| formula | space group | case | method | remark | bulk modulus [GPa] | observed |
|---|---|---|---|---|---|---|
| Al₂AuCu | P2/m | - | PBEsol | - | 122 | - |
| rock-salt barium selenide | Fm-3m | - | PBEsol | - | 40 | bulk modulus 43.4 GPa |
| bcc rubidium | - | - | PBEsol | - | 3 | bulk modulus 2.46 GPa (bcc (Rb-I), powder, 300 K, x-ray diffraction) |
| lithium (Li) | Fm-3m | - | PBEsol | - | 14 | Li (Im-3m): bulk modulus 11.5 GPa (compressibility) |
| HfPtSi | F-43m | -1.5% (111) biaxial strain | PBEsol | - | 188 | - |
| AgCuGa | P3m1 | - | PBEsol | - | 114 | - |
| BaAlGeH | P3m1 | - | PBEsol | - | 51 | - |
| B₆Nb₂Zr | R-3m | - | PET-OMAD-S (machine-learned potential) | - | 252 | - |
| Cd₅Mg | P-62m | - | PBEsol | - | 57 | - |
| lithium oxide (Li₂O) | Fm-3m | P = 10 GPa | PET-OMAD-S (machine-learned potential) | - | 116 | Li2O (Fm-3m) at ambient pressure: bulk modulus 89 GPa (room temperature or extrapolated to static limit) |
| CNbTi | R3m | - | PET-MAD-S 1.6 (machine-learned potential) | - | 163 | - |
| wurtzite aluminum phosphide | P6₃mc | - | PET-OMAD-S (machine-learned potential) | - | 82 | AlP (F-43m): bulk modulus 95 GPa |
| AgLa | Pm-3m | - | PBEsol | - | 58 | bulk modulus 48.9 GPa (270 K, from measured elastic constants) |
| AlGeHSr | P3m1 | +2% (0001) biaxial strain | PBEsol | - | 45 | - |
| wurtzite cadmium oxide | - | - | PBEsol | - | 103 | CdO (monteponite, Fm-3m): bulk modulus 148 GPa (298 K, isothermal, K' fixed at 4) |
| AlCu₂Ni | F-43m | - | PBEsol | - | 169 | - |
| SrPbMo2O8 | I-4 | - | LDA | - | 86 | - |
| CuRu₃ | P4/mmm | - | SevenNet-l3i5 (machine-learned potential) | - | 291 | - |
| RbO3Cl | R3m | - | MACE-MPA-0 (machine-learned potential) | doubtful: it relaxed to a cell whose proportions differ from the given one's by over 8% | 20 | - |
| ZrSiO4 | I41/amd | at 10 GPa | PET-OMAD-S (machine-learned potential) | - | 257 | ZrSiO4 (zircon, I41/amd) at ambient pressure: bulk modulus 223.9 GPa (298 K, adiabatic) |
| magnesium silicide (Mg₂Si) | Fm-3m | ε_[110] = -0.75%, uniaxial | PBEsol | - | 57 | unstrained Mg2Si (Fm-3m): bulk modulus 55 GPa |
| GaTiY | P4/nmm | - | PBEsol | - | 80 | - |
| pyrite FeS2 | Pa-3 | - | PET-OMAD-S (machine-learned potential) | - | 168 | bulk modulus 143.7 GPa (pyrite, single crystal, 298 K, derived from single-crystal elastic constants) |
| MgCN2 | R-3m | +1.2% biaxial strain in the (0001) plane | PBEsol | - | 95 | - |
| Al2NP | R3m | - | vdW-DF-C09 | - | 111 | - |
| rutile germanium dioxide | P4₂/mnm | - | PBEsol | - | 231 | bulk modulus 258 GPa (rutile, K' fixed at 7) |
| tungsten (W) | - | - | PET-OMAD-S (machine-learned potential) | - | 295 | bulk modulus 311.5 GPa |
| AgAlCu | P3m1 | - | EAM (force field) | - | 120 | - |
| C₂MoTa₃ | P3m1 | - | r2SCAN | - | 274 | - |
| C₂SiW | P-4m2 | - | PET-OMAD-S (machine-learned potential) | doubtful: the cell is unstable against strain in DFT | 233 | - |
| KTaO3 | Pm-3m | at 4 GPa | PBEsol | - | 222 | KTaO3 (Pm-3m) at ambient pressure: bulk modulus 230 GPa |
| C₂SiTi | P-4m2 | - | PBEsol | - | 189 | - |